Calculated properties

According to r²SCAN, K2NiF4-type Ca2GeO4 has a calculated least direct gap of 4.55 eV.
At the r²SCAN+rVV10 level, ZrMoO5 [P-1] shows a calculated least direct gap of 2.20 eV.
According to HSE, DyVO4 [P4/nbm] (remark: 4f levels left out) has a calculated least direct gap of 3.75 eV. Experiment gives DyVO4 (I41/amd) a band gap of 3.72 eV (powder, diffuse reflectance).
According to HSE, Mn2ZnAs2 [Ibam] has a calculated least direct gap of 1.80 eV.
According to r²SCAN, LiAg2VO4 [P42/mcm] has a calculated least direct gap of 1.33 eV.
At the HSE level, CaNb3O6 [Immm] shows a calculated least direct gap of 0.49 eV.
According to r²SCAN, Gd4O5 [Pbca] has a calculated least direct gap of 0.73 eV.
According to HSE, P2O5 [C2/m] has a calculated least direct gap of 7.24 eV.
According to r²SCANh, LiReO4 [P63mc] has a calculated least direct gap of 5.83 eV, a density of 2.86 g/cm³ and an energy above competing phases of 17 meV/atom. When LiReO4 (phase not stated) is measured, the density is 4.61 g/cm³.
At the HSE level, GdAsO3 [Cm] shows a calculated least direct gap of 4.35 eV.
According to HSE, Mn3VTe4 [P63/mmc] has a calculated least direct gap of 1.61 eV.
At the HSE level, CuFeCr4S8 [F-43m] shows a calculated least direct gap of 1.48 eV.
According to HSE, K2SrTc2O5F2 [I4/mmm] has a calculated least direct gap of 2.89 eV, a density of 4.80 g/cm³ and an energy above competing phases of 35 meV/atom.
According to r²SCAN+rVV10, InAlAs2 [Pna21] has a calculated least direct gap of 1.38 eV.
At the r²SCAN level, Cu2SnO5 [C2/c] shows a calculated least direct gap of 0.83 eV.
According to r²SCAN+rVV10, BaCu2S2 [P-3m1] has a calculated least direct gap of 1.22 eV. Experimentally, BaCu2S2 (α, Pnma) has a band gap of 2.3 eV.
At the HSE level, MgAl2Se4 [Fd-3m] shows a calculated least direct gap of 2.65 eV.
At the r²SCAN+U level, Zn2CoO4 [I-42d] shows a calculated least direct gap of 1.16 eV.
At the r²SCAN level, Y3CuO5 [C2/m] shows a calculated least direct gap of 2.95 eV.
According to HSE, AgGaO2 [I-42d] has a calculated least direct gap of 1.75 eV. When AgGaO2 (Pna21) is measured, the band gap is 2.2 eV (powder).
At the r²SCAN level, BaTi2Se5 [Cm] shows a calculated least direct gap of 0.12 eV.
At the r²SCAN+rVV10 level, YHfSnN3 [P3m1] shows a calculated least direct gap of 2.00 eV.
According to r²SCAN, K4FeTe3 [C2/m] has a calculated least direct gap of 0.72 eV.
At the HSE level, CsFeMoO5 [Pnma] shows a calculated least direct gap of 4.20 eV.
According to HSE, BiRuO3F2 [C2/c] has a calculated least direct gap of 1.40 eV.
According to r²SCAN, LaYCrO6 [P4/nmm] has a calculated least direct gap of 0.85 eV.
According to r²SCAN, BaLa2Ga2As4 [P21/c] has a calculated least direct gap of 0.77 eV.
According to HSE, AgCuZnGeTe4 [I-4] has a calculated least direct gap of 0.37 eV and a calculated band gap with spin-orbit coupling of 0.13 eV.